{"formula": "Ti4Ni4GeSi3", "sg": "Pm, monoclinic", "case": "applied [010]–[001] shear of +4.5%", "xc": "GGA-PBEsol", "computed band gap [eV]": 0.00}
{"formula": "Y2HfGeO7", "sg": "Cm, monoclinic", "xc": "r2SCANh", "computed band gap [eV]": 3.68}
{"formula": "ordered Zr0.5Ti0.5S2", "sg": "P-4m2, tetragonal", "xc": "WC", "computed band gap [eV]": 0.19}
{"formula": "modderite (CoAs)", "case": "ε_biax = -3% in the (001) plane", "experimental value": "unstrained CoAs (Pnma): band gap 0 eV (a metal, no gap)", "xc": "PW91", "computed band gap [eV]": 0.00}
{"formula": "kesterite-type Cu2NiSnSe4", "experimental value": "band gap 1.1 eV (powder, diffuse reflectance)", "xc": "GGA-PBEsol", "computed band gap [eV]": 0.00}
{"formula": "Mg8SnSiGe2", "sg": "I4/mmm, tetragonal", "xc": "HSE03", "computed band gap [eV]": 0.29}
{"formula": "HgZn5Te6", "sg": "Cm, monoclinic", "case": "ε_biax = -3% in the (100) plane", "xc": "GGA-PBEsol", "computed band gap [eV]": 0.81}
{"formula": "InGaS3", "sg": "C2/m, monoclinic", "case": "+2% biaxial strain parallel to (100), zero out-of-plane strain", "experimental value": "unstrained InGaS3 (P61): band gap 2.73 eV (imaging spectroscopic ellipsometry)", "xc": "PBE0@PBE", "computed band gap [eV]": 1.96}
{"formula": "Cu7In3", "sg": "C2", "case": "+2% uniaxial strain along [010]", "xc": "rSCAN", "computed band gap [eV]": 0.00}
{"formula": "GeBi2Te4", "case": "sheet", "xc": "HSE", "computed band gap [eV]": 1.36}
{"formula": "Ba3HfZrO7", "sg": "I4mm", "case": "on the lattice of Sr3HfZrO7", "xc": "LAK", "computed band gap [eV]": 3.97}
{"formula": "ordered In0.5Ga0.5P", "sg": "P3m1, trigonal", "experimental value": "In0.5Ga0.5P (phase not stated): band gap 1.8 eV", "xc": "HSE06@PBE", "computed band gap [eV]": 1.35}
{"formula": "CdS", "sg": "P63mc, hexagonal", "case": "in the CdSe lattice", "experimental value": "unstrained CdS (hexagonal, P63mc): band gap 2.42 eV", "xc": "B3LYP", "computed band gap [eV]": 1.94}
{"formula": "SrCaC2O6", "sg": "Pmc21, orthorhombic", "xc": "r2SCAN+D4", "computed band gap [eV]": 5.47}
{"formula": "Nb3MoCN3", "sg": "Pmm2, orthorhombic", "xc": "r²SCAN", "computed band gap [eV]": 0.00}
{"formula": "CdZn2S3", "sg": "P3m1, trigonal", "case": "ε_biax = -0.8% in the (0001) plane", "xc": "HSE06@PBE", "computed band gap [eV]": 2.49}